Calculated properties

ZnCu in Pmma, no. 51 by GGA-PBEsol → ρ_calc 8.699 g/cm^3, mean nearest-neighbour distance 2.527 angstrom, a-axis length 4.201 angstrom, unit-cell parameter b 2.720 angstrom, c-axis length 4.308 angstrom, average of the 12 shortest interatomic distances from the Zn site 2.602 angstrom [observed: ZnCu (zhanghengite, Pm-3m): density 8.32 g/cm³ (calculated from X-ray cell)]
VAl₂ in P6/mmm, no. 191 by GGA-PBEsol → ρ_calc 4.032 g/cm^3, mean nearest-neighbour distance 2.553 angstrom, a-axis length 4.340 angstrom, c-axis length 2.649 angstrom, average of the 3 shortest interatomic distances from the Al site 2.505 angstrom
vacancy-ordered double perovskite rubidium hexachloroplatinate by r²SCAN → ρ_calc 3.885 g/cm^3, mean nearest-neighbour distance 2.600 angstrom, a-axis length 9.965 angstrom, average of the 6 shortest interatomic distances from the Pt site 2.335 angstrom [observed: density 3.94 g/cm³ (cubic, 291 K), a = 9.9 Å (K2PtCl6 type (J1_1))]
cubic BAs in F-43m, +3% biaxial strain in the (001) plane by GGA-PBEsol → ρ_calc 5.012 g/cm^3, mean nearest-neighbour distance 2.098 angstrom, shortest As–X distance (X in the first shell) 2.098 angstrom, longest As–neighbour distance in the first coordination sphere 2.098 angstrom, lattice strain perpendicular to the (001) planes -1.599 % [observed: unstrained BAs (zincblende, F-43m): density 5.22 g/cm³ (300 K)]
Cu3Au-type ZrIr₃ by GGA-PBEsol → ρ_calc 18.26 g/cm^3, mean nearest-neighbour distance 2.780 angstrom, a-axis length 3.931 angstrom, average of the 12 shortest interatomic distances from the Zr site 2.780 angstrom [observed: a = 3.943 Å (Cu3Au type)]
zinc blende aluminum arsenide in F-43m, no. 216, [001] axis strained uniaxially by +0.8% by GGA-PBEsol → ρ_calc 3.682 g/cm^3, mean nearest-neighbour distance 2.462 angstrom, shortest As–X distance (X in the first shell) 2.462 angstrom, longest As–neighbour distance in the first coordination sphere 2.462 angstrom, mean transverse normal strain -0.265 % [observed: unstrained AlAs (cubic, F-43m): density 3.76 g/cm³ (300 K)]
CoTi₂ in Fm-3m, no. 225 by GGA-PBEsol → ρ_calc 5.511 g/cm^3, mean nearest-neighbour distance 2.474 angstrom, a-axis length 5.712 angstrom, average of the 4 shortest interatomic distances from the Ti site 2.474 angstrom
NaBiSe₂ in R-3m, no. 166 by GGA-PBEsol → ρ_calc 6.129 g/cm^3, mean nearest-neighbour distance 2.958 angstrom, a-axis length 4.168 angstrom, c-axis length 21.06 angstrom, average of the 6 shortest interatomic distances from the Na site 3.021 angstrom [observed: NaBiSe2 (NaCl type, disordered cations, Fm-3m): density 6.4 g/cm³ (powder, pycnometer)]
cesium hexachlorogermanate in Fm-3m, no. 225 by GGA-PBEsol → ρ_calc 3.446 g/cm^3, mean nearest-neighbour distance 2.602 angstrom, a-axis length 10.20 angstrom, average of the 6 shortest interatomic distances from the Ge site 2.312 angstrom [observed: density 3.45 g/cm³ ((NH4)2PtCl6 type, single crystal), a = 10.21 Å (I1_1)]
ordered KI₀.₇₅Cl₀.₂₅ in Pm-3m, no. 221 by GGA-PBEsol → ρ_calc 2.928 g/cm^3, mean nearest-neighbour distance 3.437 angstrom, a-axis length 6.873 angstrom, mean bond length at the Cl site for 6-fold coordination 3.437 angstrom, mean bond length at the I site for 6-fold coordination 3.437 angstrom
CuRu₃ in P-6m2, no. 187 by GGA-PBEsol → ρ_calc 11.67 g/cm^3, mean nearest-neighbour distance 2.598 angstrom, a-axis length 2.673 angstrom, c-axis length 8.431 angstrom, average of the 12 shortest interatomic distances from the Cu site 2.657 angstrom
TiGa2 in P6/mmm by GGA-PBEsol → ρ_calc 6.791 g/cm^3, mean nearest-neighbour distance 2.592 angstrom, a-axis length 4.259 angstrom, c-axis length 2.915 angstrom, average of the 3 shortest interatomic distances from the Ga site 2.459 angstrom
Al₃PN₂ in I-4m2, no. 119 by GGA-PBEsol → ρ_calc 2.941 g/cm^3, mean nearest-neighbour distance 2.000 angstrom, a-axis length 3.384 angstrom, c-axis length 13.80 angstrom, average of the 4 shortest interatomic distances from the N site 1.949 angstrom
B2 ScCu in Pm-3m by GGA-PBEsol → ρ_calc 5.443 g/cm^3, mean nearest-neighbour distance 2.781 angstrom, a-axis length 3.211 angstrom, average of the 8 shortest interatomic distances from the Sc site 2.781 angstrom [observed: a = 3.256 Å (CsCl type, 298 K)]
BaMg2Sb2 in P-3m1 by GGA-PBEsol → ρ_calc 4.507 g/cm^3, mean nearest-neighbour distance 3.008 angstrom, a-axis length 4.762 angstrom, c-axis length 8.058 angstrom, average of the 4 shortest interatomic distances from the Sb site 2.893 angstrom [observed: density 4.47 g/cm³ (Al2CaSi2 type, X-ray density), a = 4.768, c = 8.129 Å (polycrystal, powder X-ray diffraction)]
MgCdS2 in P3m1 by GGA-PBEsol → ρ_calc 3.523 g/cm^3, mean nearest-neighbour distance 2.474 angstrom, a-axis length 4.079 angstrom, c-axis length 13.14 angstrom, average of the 4 shortest interatomic distances from the S site 2.487 angstrom